DFT results

AlCo2La2 (space group Immm, orthorhombic) was studied in MS-B86bl, where its calculated E_gap equals 0.00 eV.

Within PBEsol, ordered NaCd0.5Zn1.5Al0.5Ga0.5Se4 (space group P1, triclinic) (using the Na2CdZn3AlGaS8 cell parameters) is found to have a static dielectric constant κ of 10.0.

Within PBEsol, CuNbO3 (space group C2/m) (+1% biaxial strain in the (001) plane) is found to have a strain energy E_s of 0.751 meV atom⁻¹ and a direction-averaged in-plane stress σ_ip (positive for tension) of 0.877 GPa.

Within HSE06, Au5Ti (space group P-62m, hexagonal) (remark: doubtful: the average over energy may be far from the value at the Fermi level itself, and can even change the other way) is found to have a density of states N(E) averaged over approximately E_F ± 0.2 eV of 0.549 states/eV per atom.

Within MACE-MPA-0 (machine-learned potential), YLaSbC2 (space group I4mm, tetragonal) (remark: without LO-TO splitting) is found to have an ω_max(Γ) of 492 cm⁻¹.

Within SevenNet-l3i5 (machine-learned potential), PtRh2W3 (space group P3m1, trigonal) is found to have an enthalpy of formation of -0.11 eV atom⁻¹.

PdRuSi2 (space group P4/mmm, tetragonal) was studied in PBEsol, where its lowest optical phonon frequency at Γ (imaginary shown as negative) equals 68.70 cm⁻¹, its ρ_ab (phonon-limited, 300 K) equals 25.23 μΩ·cm, its phonon contribution to the c-axis resistivity at room temperature equals 28.23 μΩ·cm, its electron-phonon mass enhancement parameter λ equals 0.802 and its electron mean free path (EMFP) at room temperature equals 4.991 nm.

Within DD-r2SCANH, K2CsBr3 (space group I4/mmm, tetragonal) is found to have a calculated E_gap of 7.46 eV.

Within PBEsol, NiPdAg3 (space group P2/m, monoclinic) is found to have a lowest optical phonon frequency at Γ (imaginary shown as negative) of 32.71 cm⁻¹.

CuPt4Ta3 (space group Pmmm, orthorhombic) was studied in PBEsol, where its bulk modulus equals 259 GPa.

Within r2SCAN, alpha-VIr (space group Cmmm) (-0.5% uniaxial strain along [100]) is found to have a longest center-to-vertex distance in the Ir coordination polyhedron of 2.926 Å and an average lateral strain of 0.171 %.

Within HSE06+D3, SiF4 (space group I-43m) (at 4 GPa) (remark: without LO-TO splitting) is found to have an ω_max(Γ) of 989 cm⁻¹.

Within HSE06, Mo2TaVC4 (space group R-3m) is found to have a calculated E_gap of 0.00 eV.

AgCNS (space group Pnnm, orthorhombic) (under biaxial strain of +1.5% in the (001) plane) was studied in HSE06, where its calculated E_gap equals 3.38 eV. As measured, AgCNS (C2/c) has a band gap of 3.4 eV (powder, nanostructure, diffuse reflectance).

Al2AgLiS4 (space group I-4, tetragonal) was studied in PBEsol, where its electron band mass equals 0.27 m₀.

Within r2SCAN, CoLaSi (space group P4/nmm, tetragonal) (using the YCoSi cell parameters) (remark: without LO-TO splitting) is found to have an ω_max(Γ) of 398 cm⁻¹.

Ga2InZn3Pd3Rh3 (space group Cmm2, orthorhombic) was studied in HSE06, where its density of states N(E) averaged over approximately E_F ± 0.4 eV equals 0.257 states/eV per atom.

Within vdW-DF3-opt2, Br (space group Fmmm) (at 2 GPa) is found to have a calculated E_gap of 0.00 eV.

Within r2SCAN+SOC, InGaAs2 (space group I-42d) is found to have an enthalpy of formation of -0.42 eV atom⁻¹.

Within r2SCAN, Al2Hf5 (space group C2/m, monoclinic) (at 6 gigapascals) is found to have a lowest optical phonon frequency at Γ (imaginary shown as negative) of 91.18 cm⁻¹.

Within r2SCAN, WMoRh2 (space group Cmmm) is found to have an electron-phonon mass enhancement parameter λ of 0.356 and an electron mean free path (EMFP) at room temperature of 12.66 nm.

Within r2SCAN, ordered HfPtZn0.75Hg0.25 (space group P-1, triclinic) is found to have a volume per atom of 17.5 Å³/atom.

Within SCAN, SnSi5 (space group P3m1, trigonal) (+3% biaxial (0001) strain at constant perpendicular cell length) is found to have a strain energy E_s of 25.69 meV atom⁻¹ and a direction-averaged in-plane stress σ_ip (positive for tension) of 5.754 GPa.

Within LDA (VWN), chalcopyrite MgSiAs2 (space group I-42d, tetragonal) is found to have a calculated E_gap of 1.13 eV. In experiments on it, the band gap is 1.83 eV.

BaCaZn2Si2 (space group P-3m1) (on the lattice of BaCaZn2Ge2) was studied in PET-OMAD-S (machine-learned potential), where its lowest optical phonon frequency at Γ (imaginary shown as negative) equals 81.83 cm⁻¹.

YGdMg10 (space group C2/m, monoclinic) was studied in MACE-MPA-0 (machine-learned potential), where its transverse acoustic velocity v_T in polycrystalline form equals 2.646 km/s and its Θ_D (elastic) equals 301.5 K.

Within r2SCAN+D3(BJ), Al2NP (space group Pmc21) is found to have an electron band mass of 0.26 m₀.

RbHI2 (space group C2/c, monoclinic) (using the CsHI2 cell parameters) was studied in rVV10 (remark: without LO-TO splitting), where its ω_max(Γ) equals 779 cm⁻¹.

Within r2SCAN+D4, TeBr3 (space group Cm, monoclinic) (at 2 gigapascals) is found to have a calculated E_gap of 2.33 eV.

TiAu2BaTe4 (space group I222, orthorhombic) was studied in r2SCAN, where its lowest optical phonon frequency at Γ (imaginary shown as negative) equals 13.13 cm⁻¹.

Within HSE06, ordered SbIn0.5Ga0.5S3 (space group R3, rhombohedral) is found to have an electron band mass of 1.86 m₀.

BiKTe2 (space group R3m, rhombohedral) (at 3 gigapascals) was studied in DD-RSH-CAM, where its calculated E_gap equals 1.66 eV.